Simulation summary

LiV3O6 in Pnnm
functional: DFT (r2SCAN)
E_f: -2.5 eV/atom

KAg2FeV2O8 in P-3
functional: r2SCAN+U
E_f: -1.8 eV/atom

LaVO4 (lanthanum vanadate) in P6422, #181
functional: DFT (r2SCAN)
average volume per atom: 18 Å³ per atom
expt.: LaVO4 (P21/c): volume 13.90 Å³/atom (293 K, diffraction)

AsBa3Li3Sn2 in P-6m2, #187, without spin polarization
functional: DFT (r2SCAN)
mass density: 4.48 g/cm3
cohesion energy: 2.99 eV/atom
DOS(E_F): 0.043 per eV per atom

CsMo3S6 in P-62m
functional: r2SCAN+rVV10
E_f: -1.0 eV/atom

full-Heusler Co2SiTi, transition: Curie
functional: PBE linear response, mean field
mean-field T_C from linear-response exchange parameters: 696 K

LaSn in I4/mmm, #139
functional: DFT (PBE)
calculated E_gap: 0.0 eV

BiCoO6Sr2 in P-1, #2
functional: DFT (r2SCAN)
mass density: 6.81 g/cm3
energy relative to the most stable decomposition products: 77 meV atom⁻¹
cohesion energy: 4.70 eV/atom

YBr3 (yttrium bromide) in P63/mmc, #194
functional: r2SCAN+D4
mass density: 1.89 g/cm3
energy relative to the most stable decomposition products: 130 meV atom⁻¹
expt.: YBr3 (FeCl3 type, R-3): density 3.95 g/cm³

NpO6Ta2 in P4/mmm, #123
functional: DFT (r2SCAN)
E_f: -3.2 eV/atom

FeTiO4 in Cmmm
functional: r2SCAN+rVV10
net magnetization: 0.0 μB/atom

Ti2O3 in I213
functional: r2SCAN+U+rVV10
average volume per atom: 11 Å³ per atom
expt.: Ti2O3 (R-3c): volume 10.44 Å³/atom (diffraction)

K2Li3FeO4 in P21/c
functional: DFT (r2SCAN)
calculated smallest valence-to-conduction band separation at the same k-point: 2.65 eV

CoFe2 in P-3m1, #164
functional: DFT (r2SCAN)
largest atomic magnetic moment: 2.95 Bohr magnetons
μ_0M: 2.45 T
magnitude of the spin polarisation P at the Fermi energy: 32 %
ferromagnetic stabilization energy relative to the lowest competing magnetic order: 267 meV per magnetic atom
expt.: CoFe2 (phase not stated): saturation magnetisation 2.43 T (298 K, saturation induction, approximate composition)

CrGa3Te5 in P3m1, #156
functional: r2SCAN+rVV10
E_f: -0.4 eV/atom

CsCrSe2 in Fd-3m
functional: DFT (PBE)
largest atomic magnetic moment: 3.14 Bohr magnetons
μ_0M: 0.33 T
ferromagnetic stabilization energy relative to the lowest competing magnetic order: 44 meV per magnetic atom

CsSiBS4 in I-4
functional: DFT (r2SCAN)
r2SCAN-calculated ε_inf: 3.53

As4Rb2Rh3V in Cmme, #67
functional: DFT (PBEsol)
mass density: 6.19 g/cm3
DOS(E_F): 0.37 per eV per atom

ClCoCs2CuS2 in I-4m2, #119
functional: DFT (r2SCAN)
E_f: -1.2 eV/atom

HgN4WZn2 in Pmn21, #31
functional: hybrid DFT (HSE06)
calculated smallest valence-to-conduction band separation at the same k-point: 2.76 eV

BC2GeV4 in P-6m2, #187
functional: DFT (r2SCAN)
average volume per atom: 11 Å³ per atom

LuUIr2 in Fm-3m
functional: DFT (r2SCAN)
average volume per atom: 20 Å³ per atom

inverse Heusler Mn2RuSn in F-43m, #216
functional: DFT (r2SCAN)
average volume per atom: 15 Å³ per atom

Cu2Li3Mn2P3 in I4mm, #107
functional: DFT (r2SCAN)
E_f: -0.5 eV/atom